DFT results

Compound	Symmetry	System	Method	Remark	Result	experiment
CsSbSeTe	R3m	-	HSE	-	electron effective mass 0.17 m_e	-
Co3Mn2Si	P-3m1	-	MACE-MPA-0 (machine-learned potential)	-	lowest optical phonon at the zone centre (negative if imaginary) 141.7 cm⁻¹	-
C24H14N2O2Te2	P21/c	-	mBEEF	doubtful: it includes the strain energy of another functional's geometry	formation energy -0.04 eV/atom	-
CrP2	P63/mmc	-	PBEsol+DMFT	-	calculated band gap 0.35 eV	-
CCl3F3Ge	C2/m	+1% [100] uniaxial strain	HSE06+D3	-	lattice constant a 12.26 Å; lattice constant b 9.403 Å; lattice constant c 6.394 Å; density 2.236 g/cm³; mean distance to the nearest neighbour 1.713 Å; shortest distance from F to its first shell of neighbours 1.341 Å	-
Ni5PtPdCo2	P-1	ordered, space group P-1, 100% unlike pairs	HSE	-	magnetic moment 1.02 μB/atom	-
SnMoS2Te2	P-3m1	with the lattice vectors of ZrSnS2Te2	r2SCAN+rVV10	-	magnetic moment 0.36 μB/atom	-
Ni2AuZn	I4/mmm	-2.25% biaxial strain in the (001) plane, other dimensions held	GGA-PBEsol	-	calculated band gap 0.00 eV	-
SnSeTe	I212121	-	GW (G0W0@PBEsol)	-	calculated smallest direct gap 2.050 eV	-
C2H6Mg	P21/c	-	r2SCAN+D3(BJ)	-	electron effective mass 0.47 m_e	-
ordered Cd0.75Hg0.25S0.25Se0.75	Pm	-	M06-HF	-	calculated smallest direct gap 6.019 eV; median energy of the optical transitions 11.13 eV	-
ordered K0.5Rb0.5CuC2	P4/mmm	-	GGA-PBEsol	-	volume 23.3 Å³/atom	-
BiCs3O4	Imm2	-	HSE	-	calculated smallest direct gap 3.717 eV	-
perovskite-type Mn4C	-	-	r²SCAN	-	density of states within about 0.2 eV of the Fermi level 0.785 states/eV per atom; spin polarisation near the Fermi level -29.62 %; largest spin moment on one atom 3.929 μB	-
LiYBaS3	P21/m	-	AM05	doubtful: it includes the strain energy of another functional's geometry	formation energy -1.90 eV/atom	-
1T'-TaTe2	C2/m	-	rev-vdW-DF2	-	density of states within about 0.2 eV of the Fermi level 0.379 states/eV per atom	-
ZnPt3Mn2	P-3m1	-	PET-OMat-S (machine-learned potential)	not the ground state	formation energy -0.43 eV/atom	-
Ga2CuTe4	I-42m	relaxed from I-42m	rMS-RPBEl	-	density of states within about 0.2 eV of the Fermi level 0.500 states/eV per atom; energy relative to the Fmm2 structure -0.98 meV/atom	-
Sr2BiSbO6	R-3	-	MACE-MPA-0 (machine-learned potential)	-	bulk modulus 117 GPa	-
TlCaNaGe	F-43m	-	PET-OMat-S (machine-learned potential)	-	volume 26.0 Å³/atom	-
IrSbP	P21/c	(001) plane strained biaxially by +0.8%	r²SCAN	-	energy relative to the unstrained cell 2.834 meV/atom; mean in-plane stress, positive in tension 3.010 GPa	-
C22H24S2	P-1	at 1.5 GPa	SOGGA	doubtful	hole mass (harmonic mean over directions) 2.613 m_e	-
ordered CuAsSe0.5S0.5	Pc	-	r2SCAN+D3(BJ)	-	density of states within about 0.4 eV of the Fermi level 0.420 states/eV per atom	-
ZnRuSr2O6	I4/m	-	r2SCAN+D3(BJ)-ATM	-	density of states within about 0.2 eV of the Fermi level 0.410 states/eV per atom; spin polarisation near the Fermi level 100 %; largest spin moment on one atom 1.205 μB	-
Pd4W3V5	I4mm	ordered, space group I4mm, 33% unlike pairs	PET-OMat-S (machine-learned potential)	-	formation energy -0.07 eV/atom	-
Ga2CuNi3Hf2	P3m1	-	GGA-PBEsol	-	formation energy -0.56 eV/atom	-
LiN3	R-3m	shear strain of +1.12% between the [0001] and [1-100] directions	GW (G0W0@r2SCAN)	-	calculated band gap 7.15 eV	-
Cr2B3	Cmcm	-0.5% [010] uniaxial strain	SevenNet-l3i5 (machine-learned potential)	-	volume 7.9 Å³/atom	unstrained Cr2B3 (Cmcm): volume = 8.10 Å³/atom (diffraction)
ordered Rb0.5Li0.5HBrCl	C2	-2.4% [010] uniaxial strain	TASK	-	calculated smallest direct gap 7.402 eV	-
ordered TiTa0.5Nb0.5Co2Al2	Cm	(001) plane strained biaxially by +3%	r²SCAN	-	volume 14.2 Å³/atom	-
PbPt5Ge	P4/mmm	-	HISS	-	calculated band gap 0.00 eV	-
C4H9P7	P21/m	-	r2SCAN+D3(BJ)	-	volume 13.8 Å³/atom	-